DFT (PBE) gives Ca5Ge3H (I4/mcm) a net spin moment of 0.1 μ_B/atom. r2SCAN meta-GGA gives orthorhombic chromium antimony trisulfide (Pnma) a net spin moment of 0.6 μ_B/atom. G₀W₀@r²SCAN predicts that cubic calcium hexafluorosilicate (Fm-3m) has a theoretical difference between the direct and fundamental G0W0 band gaps without excitonic effects of 0.00 eV. rev-vdW-DF2 gives hexagonal ThOCl2 (P6_3/mmc) a net spin moment of 0.0 μ_B/atom. r²SCAN+rVV10 gives rhombohedral Ba3Ir2O9 (R-3m) a crystal density of 8.11 g/cc, an energy relative to competing phases of -28 meV/atom and an E_coh per atom of 5.36 eV/atom. r²SCAN+D4 gives tetragonal antimony trifluoride (P4_2/mnm) a theoretical minimum vertical gap between the valence and conduction bands of 5.50 eV. r2SCAN meta-GGA gives Ba3Lu4O9 (R3) a bulk modulus B_0 of 120 GPa. r2SCAN meta-GGA predicts that PaGa2 (I41/amd) (remark: the magnetic order is undecided) has a maximum local moment m_max of 0.88 μB, a net magnetization of 0.00 T, an absolute DOS spin polarization at E_F of 0.0 % and a magnetic energy difference ΔE = E_other − E_FM (lowest-energy other order) of -1 meV per magnetic atom. r²SCAN+U predicts that orthorhombic Be2MoF6 (Amm2) has a mean atomic volume of 18 Å³ per atom. r2SCAN meta-GGA predicts that triclinic Li3BiF6 (P-1) has a net spin moment of 0.0 μ_B/atom. DFT (PBE) gives orthorhombic ScSnSe2Cl (Pnma) (spin-unpolarized) a theoretical minimum vertical gap between the valence and conduction bands of 1.08 eV. r2SCAN meta-GGA gives monoclinic Na2RhO3 (C2/m) a mean atomic volume of 11 Å³ per atom. DFT (PBE) predicts that trigonal Gd7P3Se6 (P-31m) has an E_f of -1.8 eV/atom. r²SCANh predicts that hexagonal KBaYCl6 (P-6) has a theoretical minimum vertical gap between the valence and conduction bands of 5.63 eV and a crystal density of 3.44 g/cc. r2SCAN meta-GGA predicts that tetragonal LiGdCl4 (I4_1/a) has a mean atomic volume of 23 Å³ per atom. As measured, it has a volume of 22.91 Å³/atom (diffraction). HSE06 hybrid DFT gives orthorhombic Sr4N2Se (Cmcm) a theoretical minimum vertical gap between the valence and conduction bands of 1.45 eV. r²SCAN+rVV10 predicts that Cs2InAsBr6 (Fm-3m) has an E_f of -1.2 eV/atom. DFT (PBE) predicts that Ge (P63/mcm) has a net spin moment of 0.0 μ_B/atom. r²SCANh gives La2ZnTiO6 (P21/c) a theoretical minimum vertical gap between the valence and conduction bands of 4.36 eV, a crystal density of 6.58 g/cc and an energy relative to competing phases of -5 meV/atom. Experiment gives La2ZnTiO6 (P21/c) a band gap of 3.9 eV (powder, diffuse reflectance). r²SCAN+U gives triclinic CrWO3F3 (P1) a mean atomic volume of 13 Å³ per atom. r2SCAN meta-GGA gives cubic Cu2MnGa (Fm-3m) a crystal density of 8.09 g/cc, an energy relative to competing phases of 25 meV/atom, an E_coh per atom of 3.60 eV/atom and a Fermi-level density of states of 0.31 per eV per atom. DFT (PBE) predicts that orthorhombic beryllium fluoride (Amm2) has a net spin moment of 0.0 μ_B/atom. r2SCAN meta-GGA predicts that Cs2MgPb (P4/nmm) has a theoretical energy gap of 0.0 eV. r2SCAN meta-GGA gives AuSiP (R3m) a width of the energy window containing the central 80% of the filled gold d-orbital weight of 2.84 eV. r2SCAN meta-GGA predicts that monoclinic Tl2CrNbCl6 (C2/m) has a mean atomic volume of 26 Å³ per atom. r²SCAN+U gives Mg2NiCo2O5 (I4/mmm) a net spin moment of 0.0 μ_B/atom. r²SCAN+U predicts that triclinic BiNiReO6 (P-1) has a net spin moment of 0.0 μ_B/atom. r²SCAN+rVV10 gives trigonal tantalum dioxyfluoride (P3_121) an E_f of -3.3 eV/atom. r2SCAN meta-GGA gives orthorhombic CdMn3S4 (Cmmm) a net magnetic moment per magnetic atom with unconstrained spin directions of 0.00 μB. r2SCAN meta-GGA predicts that trigonal Fe2IrH (P-3m1) has a maximum local moment m_max of 2.71 μB, a net magnetization of 0.00 T, an absolute DOS spin polarization at E_F of 0.0 % and a magnetic energy difference ΔE = E_other − E_FM (lowest-energy other order) of -58.8 meV per magnetic atom. r2SCAN meta-GGA predicts that Na2ThF6 (P-3) has a mean atomic volume of 13 Å³ per atom. r²SCAN+D4 gives CuI2 (C2/m) a net spin moment of 0.0 μ_B/atom.